Task: estimate the rVV10 result for HfNbSn2S4Se4 (space group P-1).
Answer: volume 24.7 A^3/atom

Q: What does PET-OMat-S (machine-learned potential) give for ordered Mg0.5Zn0.5O (space group P-4m2) (biaxial ε∥ = -1%, (001) plane)?
A: The strain energy Es is 0.908 meV atom⁻¹ and the average in-plane stress (tensile positive) is -1.192 GPa.

Task: estimate the mBEEF result for Ca2LaNbO6 (space group R-3).
Answer: average electron effective mass 1.18 m₀

Task: estimate the DFT-LDA result for Rb2PbCl6 (space group Fm-3m).
Answer: calculated smallest direct gap 0.416 eV

Task: estimate the optB88-vdW result for perovskite RbCaH3.
Answer: calculated smallest direct gap 3.313 eV

Q: What does hybrid DFT (HSE06) give for Lu3C (space group Immm) (lattice parameters set to Y3C values)?
A: The min. optical phonon freq. at Γ (imag. as negative) is 80.18 cm-1.

Task: estimate the DFT (r2SCAN) result for MoB2 (space group I41/amd).
Answer: resistivity ρ at 300 K 32.7 μΩ cm
Experiment gives MoB2 (hexagonal, P6/mmm) a resistivity of 45 μΩ cm.

Task: estimate the DFT (r2SCAN) result for Ag2InGaSe2Te2 (space group C2).
Answer: volume 29.3 A^3/atom

Q: What does DFT-LDA give for Ca2Cd2SiGe (space group Imma) (remark: doubtful)?
A: The electronic density of states near the Fermi level (within about 0.4 eV) is 0.258 states/eV per atom.

Task: estimate the SG4 result for PtAu (space group Pmmn).
Answer: formation energy 0.06 eV/atom

Task: estimate the DFT (PBEsol) result for ordered Zn0.5Cd0.5Te (space group P-4m2) (superlattice period 3 + 3).
Answer: average lattice thermal conductivity at 300 K 4.503 W/m-K, κph(300 K) perpendicular to the c axis 4.930 W/m-K, κL,c(300 K) 3.649 W/m-K and isotopically pure lattice thermal conductivity κ_pure at 300 K, averaged over x, y and z 4.589 W/m-K
When Zn0.5Cd0.5Te (alloy, F-43m) is measured, the thermal conductivity is 2.473 W/(m K) (295 K, photopyroelectric diffusivity and effusivity).

Q: What does SevenNet-l3i5 (machine-learned potential) give for Pb5SSe3Te (space group R3m)?
A: The formation energy is -0.53 eV/atom.